Calculated properties

lithium monoarsenide (LiAs) (space group P4/mmm) by GGA-PBE => mass per unit volume 4.167 g/cc, nearest-neighbor distance averaged over all atoms 2.842 Å, lattice parameter a 2.842 Å, unit-cell edge length c 4.040 Å, ⟨d⟩ from the As site to its 12 NNs 2.847 Å; vs experimental value: LiAs (monoclinic, P21/c): density 3.77 g/cm³ (X-ray)
Hg₇S₆Se (space group R3m) by GGA-PBE => mass per unit volume 7.213 g/cc, nearest-neighbor distance averaged over all atoms 2.603 Å, lattice parameter a 4.269 Å, unit-cell edge length c 73.30 Å, ⟨d⟩ from the Hg site to its 4 NNs 2.616 Å
orthorhombic perovskite barium metaplumbate, relaxed from Imma by GGA-PBEsol => mass per unit volume 8.246 g/cc, nearest-neighbor distance averaged over all atoms 2.278 Å, lattice parameter a 6.038 Å, lattice parameter b 8.541 Å, unit-cell edge length c 6.131 Å, shortest interatomic distance involving Pb 2.177 Å; vs experimental value: a = 6.02, b = 6.063, c = 8.501 Å (orthorhombic distorted perovskite, ceramic, 300 K, Ibmm setting, X-ray powder diffraction, on the paper's own axes); BaPbO3 (perovskite, Pm-3m): density 8.3 g/cm³
WTaS₃Se (space group P3m1) by PBE+D3(BJ) => mass per unit volume 7.982 g/cc, nearest-neighbor distance averaged over all atoms 2.457 Å, lattice parameter a 3.256 Å, unit-cell edge length c 12.23 Å, ⟨d⟩ from the Ta site to its 6 NNs 2.508 Å
Hf₂NbN₃ (space group I4/mmm) by GGA-PBEsol => mass per unit volume 12.25 g/cc, nearest-neighbor distance averaged over all atoms 2.193 Å, lattice parameter a 3.150 Å, unit-cell edge length c 13.44 Å, ⟨d⟩ from the Nb site to its 6 NNs 2.248 Å
2H-silver gallium oxide (space group P6₃/mmc) by GGA-PBEsol => mass per unit volume 7.293 g/cc, nearest-neighbor distance averaged over all atoms 2.018 Å, lattice parameter a 2.988 Å, unit-cell edge length c 12.34 Å, ⟨d⟩ from the Ga site to its 6 NNs 1.998 Å
zinc-blende NbN (space group F-43m) by GGA-PBE => mass per unit volume 6.567 g/cc, nearest-neighbor distance averaged over all atoms 2.063 Å, lattice parameter a 4.764 Å, shortest interatomic distance involving Nb 2.063 Å; vs experimental value: NbN (NaCl type, Fm-3m): density 8.4 g/cm³
NaMgAlSe₃ (space group C2/c) by r²SCAN => mass per unit volume 3.517 g/cc, nearest-neighbor distance averaged over all atoms 2.465 Å, lattice parameter a 7.132 Å, lattice parameter b 13.08 Å, unit-cell edge length c 7.199 Å, ∠(a, c) of the conventional cell 118.9 deg
Mg2SSe (space group P3m1) by GGA-PBEsol => mass per unit volume 2.731 g/cc, nearest-neighbor distance averaged over all atoms 2.485 Å, lattice parameter a 4.121 Å, unit-cell edge length c 13.20 Å, ⟨d⟩ from the Mg site to its 4 NNs 2.509 Å
TiZrS₃Se (space group P3m1) by PBE+D3(BJ) => mass per unit volume 4.139 g/cc, nearest-neighbor distance averaged over all atoms 2.506 Å, lattice parameter a 3.538 Å, unit-cell edge length c 11.63 Å, ⟨d⟩ from the Zr site to its 6 NNs 2.538 Å
Zn₄SSeTe₂ (space group P4̄2m) by r²SCAN => mass per unit volume 5.282 g/cc, nearest-neighbor distance averaged over all atoms 2.460 Å, lattice parameter a 5.832 Å, unit-cell edge length c 5.801 Å, ⟨d⟩ from the Zn site to its 4 NNs 2.524 Å
beryllium telluride (BeTe) (space group F4̄3m) by r²SCAN => mass per unit volume 4.998 g/cc, nearest-neighbor distance averaged over all atoms 2.452 Å, lattice parameter a 5.663 Å, ⟨d⟩ from the Be site to its 4 NNs 2.452 Å; vs experimental value: density 5.09 g/cm³ (zincblende, calculated (X-ray) density), a = 5.61 Å (sphalerite)